Computed values

We ran rev-vdW-DF2 on Pb2CdI6 (P-31m) (-0.75% biaxial strain parallel to (0001)) and found that its computed smallest direct gap is 2.535 eV.

When ordered CdS0.25Se0.75 (R3m) (-1% biaxial strain parallel to (0001)) is calculated with HSE, the computed smallest direct gap is 1.515 eV, the energy relative to the unstrained cell is 1.603 meV/atom and the mean in-plane stress, positive in tension is -0.920 GPa.

When AlGaSb2O8 (P2) (+1% biaxial strain parallel to (001)) is calculated with GGA-PBEsol, the computed smallest direct gap is 1.706 eV.

We ran LDA on Rb2LiAgThO4 (Cm) and found that its computed smallest direct gap is 2.731 eV.

We ran mBEEF on ordered In0.25Al0.75Sb (P-43m) (at 1 GPa) and found that its computed smallest direct gap is 1.275 eV.

When SrSnTe2 (R-3m) is calculated with HSE, the computed smallest direct gap is 1.679 eV.

We ran GGA-PBEsol on SnSi7 (Amm2) (remark: doubtful: the gap is so narrow that the bands may be crossed or inverted) and found that its computed smallest direct gap is 0.228 eV.

When CaSe2 (C2/c) is calculated with LDA (remark: doubtful: the gap is so narrow that the bands may be crossed or inverted), the computed smallest direct gap is 0.163 eV.

When La2LuAlO6 (P21/c) (cell parameters taken from La2LuScO6) is calculated with TASK, the computed smallest direct gap is 5.376 eV.

We ran HISS on Rb4AuI2Cl (P2/m) and found that its computed smallest direct gap is 3.971 eV.

We ran evGW0@r2SCAN on Li2TlAsI6 (R-3) (-1% axial strain in the [0001] direction) and found that its computed smallest direct gap is 3.235 eV.

When PbSn5Te6 (C2/m) is calculated with HSE, the computed smallest direct gap is 0.387 eV.

We ran vdW-DF-cx on LuHTeSe (Pm) and found that its computed smallest direct gap is 1.086 eV.

We ran evGW@r2SCAN on Li2NaInCl6 (R3) (-0.8% biaxial strain in the (10-10) plane) and found that its computed smallest direct gap is 7.367 eV.

We ran GGA-PBEsol on AgAlTe2 (I-42d) (+1.6% uniaxial strain along [110], other dimensions held) and found that its computed smallest direct gap is 1.034 eV. As measured, unstrained AgAlTe2 (I-42d) has a band gap of 2.35 eV.

We ran DD-r2SCANH on Pb3Bi2Se6 (R-3m) and found that its computed smallest direct gap is 0.940 eV.

When Ba2CaS3 (P-3m1) is calculated with LC-ωPBE, the computed smallest direct gap is 8.349 eV.

We ran MS2 on BeZnS2 (R3m) (+1.6% biaxial strain parallel to (0001), zero out-of-plane strain) and found that its computed smallest direct gap is 3.674 eV.

We ran DD-r2SCANH on ThSe2Cl2 (C2/m) and found that its computed smallest direct gap is 2.786 eV.

When CaPdSb2O6 (R3) (cell parameters taken from CaPdBi2O6) is calculated with HSE, the computed smallest direct gap is 2.062 eV.

When orthorhombic yttrium indium oxide ([001], [010] shear strain component = +2.25%) is calculated with r²SCAN, the computed smallest direct gap is 3.426 eV.

We ran DSH on Pb2TiF8 (C2/m) and found that its computed smallest direct gap is 6.556 eV.

We ran HSE on Al3PAsSb (C222) (-1% axial strain in the [010] direction) and found that its computed smallest direct gap is 1.752 eV.

When NaSrSb (F-43m) (on the lattice of NaSrAs) is calculated with HSE, the computed smallest direct gap is 2.269 eV.

We ran vdW-DF3-opt2 on GaAsS4 (I-4) (remark: doubtful: it relaxed to a cell whose proportions differ from the given one's by over 8%) and found that its computed smallest direct gap is 1.736 eV.

When In2GaN3 (P-3m1) (+2% biaxial strain in the (0001) plane) is calculated with GGA-PBEsol, the computed smallest direct gap is 0.464 eV.

When BiScSeTe2 (R-3m) is calculated with DD-RSH-CAM+SOC, the computed smallest direct gap is 0.153 eV.

We ran rSCAN on BaCu2Se2 (I41/amd) and found that its computed smallest direct gap is 1.743 eV. In experiments on BaCu2Se2 (Pnma), the optical gap is 1.8 eV (roughly, at room temperature, by optical transmission and diffuse reflectance, on a polycrystal).

We ran r2SCAN+rVV10 on In2Ga3AlN6 (P3m1) and found that its computed smallest direct gap is 1.025 eV.

When lutetium stannate (C2/m) is calculated with HISS, the computed smallest direct gap is 5.576 eV, the hole mass (harmonic mean over directions) is 1.809 m_e, the shear modulus (Hill average) is 43.46 GPa, the Young's modulus (Hill average) is 117.6 GPa, the Poisson's ratio (Hill average) is 0.353 and the longitudinal speed of sound in a polycrystal is 5.270 km/s.

When Ca4ZnCdAs4 (Cm) is calculated with PBEsol0, the computed smallest direct gap is 2.205 eV.

We ran HSE on half-Heusler TiPtGe (+1.5% biaxial strain parallel to (110)) and found that its computed smallest direct gap is 2.406 eV.